Simulation summary

WC gives MgSc2S4 in Fd-3m a formation energy from the elements of -1.93 eV/atom.
HSE06+D3(BJ) predicts that fergusonite lutetium tantalate in C2/c, #15 has a computed energy band gap of 5.70 eV.
GGA-PBEsol gives CaO6Ru2Sr in Imm2, #44 (-0.75% uniaxial strain along [100]) a net spin moment of 0.36 μB/atom.
r2SCAN+rVV10 predicts that Mn3Ni3P2Sb in P-6, #174 has a net spin moment of 1.15 μB/atom.
TPSS predicts that C4Mo3Si2Ti3 in P3m1, #156 has a DOS near EF (about ±0.4 eV) of 0.486 states/eV per atom.
GGA-PBEsol gives HfNbO8Zr2 in P-4m2, #115 a mean atomic volume of 10.8 Å³/atom.
r2SCAN meta-GGA gives HfN5Zr4 in I4/m, #87 a DOS near EF (about ±0.2 eV) of 0.307 states/eV per atom.
GGA-PBE predicts that AuBr in P42/ncm (+2.4% biaxial strain in the (001) plane) has a computed energy band gap of 1.63 eV.
PET-OMAD-S (machine-learned potential) predicts that O6SnSr2Ti in P4/mmm, #123 (at 6 GPa) (remark: without LO-TO splitting) has a top zone-centre optical mode of 837 cm-1.
GGA-PBEsol gives Mg4O8SiSn in P3m1, #156 (+1.5% uniaxial strain along [0001]) a me* of 0.41 m₀.
GGA-PBEsol predicts that HfO6S2SnZr2 in Fmm2, #42 has a unit-cell edge length a of 7.254 Å, a lattice parameter b of 7.524 Å, a unit cell dimension c of 12.71 Å, a crystallographic density Dx of 6.125 g/cc and a mean nearest-neighbor separation of 2.078 Å.
GGA-PBE predicts that HfO5W in Pm, #6 (+2% biaxial strain in the (100) plane) has a mean biaxial stress (tension positive) of 3.977 GPa.
RPBE predicts that LiNa2S3 in Amm2, #38 (remark: doubtful: it includes the strain energy of another functional's geometry) has a formation energy from the elements of -0.83 eV/atom.
WC gives CoAl in R-3m a mean atomic volume of 12.0 Å³/atom.
HSE06 hybrid DFT predicts that Al5GaN6 in P3m1, #156 has a computed energy band gap of 4.85 eV.
GLLB-SC predicts that Ag2ZnGeS4 in I-4 (+1.5% biaxial strain in the (001) plane, other dimensions held) has a computed minimum direct energy gap of 1.942 eV. When unstrained Ag2ZnGeS4 (tetragonal, I-42m) is measured, the band gap is 2.5 eV.
r2SCAN meta-GGA predicts that cubic yttrium oxide (+2.4% biaxial strain in the (001) plane, other dimensions held) (remark: doubtful) has a strain energy of 16.33 meV/atom.
rev-vdW-DF2 predicts that Ge3Se2SnTe2 in Pm, #6 (-3% biaxial strain in the (001) plane, other dimensions held) has a mean nearest-neighbor separation of 2.688 Å, a shortest Se nearest-neighbour distance of 2.562 Å and a maximum distance from Se to its first-shell neighbors of 3.008 Å.
RPBE predicts that F2H2InLi in R3m, #160 has a me* of 0.54 m₀.
PBE+U gives GdNi5Ge in P63/mmc a unit-cell edge length a of 4.822 Å and a unit cell dimension c of 18.91 Å.
PBE+D3(BJ) gives Ga4SSe2Te in R3m, #160 a me* of 0.12 m₀.
GGA-PBE gives NbO6Pb2Zr in P4/mmm, #123 (-4.5% biaxial strain in the (001) plane) a DOS near EF (about ±0.2 eV) of 0.342 states/eV per atom and a mean biaxial stress (tension positive) of -19.07 GPa.
GGA-PBE predicts that CaCoIn3Tl in Pmma, #51 has a maximum site-projected spin moment of 0.000 μ_B.
GGA-PBEsol gives aluminum niobate in P2/c, #13 a crystallographic density Dx of 5.082 g/cc, a mean nearest-neighbor separation of 1.893 Å, a unit-cell edge length a of 4.539 Å, a lattice parameter b of 5.443 Å, a unit cell dimension c of 4.866 Å and an angle between the a and c axes of the conventional cell of 91.79 deg.
GGA-PBE gives Cd2Sb2O7 in Fd-3m (remark: doubtful: it includes the strain energy of another functional's geometry) a formation energy from the elements of -1.32 eV/atom.
PBE0 predicts that Al2As6In5P in Imm2, #44 has a computed energy band gap of 1.53 eV.
r2SCAN meta-GGA gives Ge4MoV in P21/m, #11 a DOS near EF (about ±0.4 eV) of 0.408 states/eV per atom.
PET-OMAD-S (machine-learned potential) gives In2N5Sc3 in I4/mmm, #139 a C44 of 120.3 GPa, a polycrystalline Poisson's ratio ν (Hill average) of 0.236, a longitudinal wave velocity of the polycrystalline aggregate of 7.510 km/s, a vt (polycrystal) of 4.417 km/s and an elastic-constant Debye temperature TD of 641.1 K.
GGA-PBE gives Cl2LiNa in P4/mmm, #123 (-1.5% biaxial strain in the (001) plane) a mean atomic volume of 19.9 Å³/atom.
HSE06 hybrid DFT predicts that LaNaO6Zr2 in Imm2, #44 has a computed energy band gap of 5.29 eV.
Stillinger-Weber (force field) predicts that zinc-blende ZnS in F-43m (+0.8% biaxial strain in the (001) plane) has a mean atomic volume of 19.9 Å³/atom. Measurements on unstrained ZnS (F-43m) find a volume of 19.09 Å³/atom (diffraction).
GGA-PBE predicts that NaFeO2 in C2/m (+0.5% biaxial strain in the (100) plane) has a mean atomic volume of 10.9 Å³/atom. In the lab, unstrained NaFeO2 (Pna21) shows a volume of 13.60 Å³/atom (diffraction).